RbCrSe2 (R-3m, rhombohedral) by LDA -> net magnetic moment μ 0.8 Bohr magnetons per atom
C18H12N4 (P-1, triclinic) by r²SCAN+D4+SOC (remark: doubtful) -> harmonic average of the effective mass of holes over crystal directions 0.781 m₀
SnBrI (Pnma, orthorhombic) by DD-RSH-CAM -> calculated min. direct gap 3.259 eV
yttrium gallium garnet (Ia-3d, cubic) by LDA -> calculated energy gap 3.5 eV; vs experiment: optical gap 5.5 eV (295 K, absorption onset)
ZnO (F-43m), +2.25% shear strain between [110] and [001] by PBEsol+D3 -> calculated min. direct gap 0.790 eV; vs experiment: unstrained ZnO (zinc blende, F-43m): band gap 3.27 eV
Ta7Nb (Pmmm) by r²SCAN -> average volume per atom 18 A^3/atom
C6H12N2PdS4 (P-1, triclinic), at 4.5 GPa by HSE06+D3 -> longest Pd–X distance (X = first-shell neighbor) 2.320 Å, relative change in volume ΔV/V_0 -19.09 %
Sr2LuNbO6 (C2/m, monoclinic), on the lattice of Sr2LaNbO6 by GGA-PBEsol -> electron effective mass 0.79 m₀
CrTi2HfC2N2 (Cm, monoclinic), Cm order with 29% unlike pairs by r²SCAN -> DOS within ~0.4 eV of E_F 0.207 states/eV per atom, spin polarization ratio near the Fermi energy -21.80 %, highest spin magnetic moment among all atomic sites 2.573 Bohr magnetons
Zr2C (P-3m1), on the lattice of Ti2C by HSEsol -> calculated energy gap 0.0 eV
MoZr3Se6Te2 (P3m1), at 4.5 GPa by r²SCAN+rVV10 -> calculated energy gap 0.0 eV
YMnRh2 (P4/mmm) by WC (remark: doubtful: it includes the strain energy of another functional's geometry) -> formation energy per atom -0.4 eV/atom
RhSeSO8 (Cm, monoclinic), at 4 GPa by rev-vdW-DF2 -> net magnetic moment μ 0.1 Bohr magnetons per atom
nickel orthosilicate (Fd-3m, cubic) by PBEsol+SOC -> highest spin magnetic moment among all atomic sites 1.552 Bohr magnetons, largest orbital moment magnitude on any atom 0.142 Bohr magnetons; vs experiment: Ni2SiO4 (Pnma): ordered moment 2.03 μB (for Ni, 2 K, neutron powder diffraction)
ytterbium(II) iodide (Pnnm, orthorhombic), +3.6% shear strain between [001] and [100] by HSE -> onset of the high-absorption region (α ≥ 10/μm) 5.539 eV, R at 589 nm 10.41 %, refractive index at a wavelength of 589 nm 1.953, imaginary part of the refractive index at 589 nm 0.000, refractive index at a wavelength of 193 nm 2.709, imaginary part of the refractive index at 193 nm 1.064
Zn2HfSiO6 (R3, rhombohedral) by HISS -> calculated min. direct gap 6.560 eV, harmonic average of the effective mass of holes over crystal directions 3.269 m₀, shear modulus (VRH average) 119.3 GPa, VRH Young's modulus 307.0 GPa, elastic stiffness constant C11 462.6 GPa, elastic stiffness constant C12 191.7 GPa
NpAsS (P4/nmm) by r²SCAN+SOC -> DOS within ~0.2 eV of E_F 0.668 states/eV per atom, highest spin magnetic moment among all atomic sites 3.524 Bohr magnetons, largest orbital moment magnitude on any atom 1.412 Bohr magnetons
V2Mn3Au (P63/mmc, hexagonal) by GGA-PBEsol (remark: without LO-TO splitting) -> maximum zone-center phonon frequency (no LO-TO splitting) 382 cm^-1
CrCo3Te4 (P-43m, cubic) by LDA -> net magnetic moment μ 0.1 Bohr magnetons per atom
ZrSeTe (C2/m, monoclinic), -1.6% uniaxial strain along [010] by vdW-DF-cx -> DOS within ~0.2 eV of E_F 0.159 states/eV per atom
FeCoMn (Pnma) by PBEsol+DMFT -> calculated energy gap 0.0 eV
TiWMo2Co12 (P-6m2) by PET-OMat-S (machine-learned potential) -> shear modulus (VRH average) 120.8 GPa, VRH Young's modulus 306.7 GPa, elastic stiffness constant C11 398.9 GPa, elastic stiffness constant C12 157.7 GPa, elastic stiffness constant C13 115.1 GPa, elastic stiffness constant C33 423.4 GPa
ZrMoNi2Ge4 (P4mm, tetragonal) by BEEF-vdW -> average volume per atom 16 A^3/atom
Mg2AsN3 (Cmc21, orthorhombic), +3.38% shear strain between [100] and [001] by HLE17 -> calculated energy gap 3.2 eV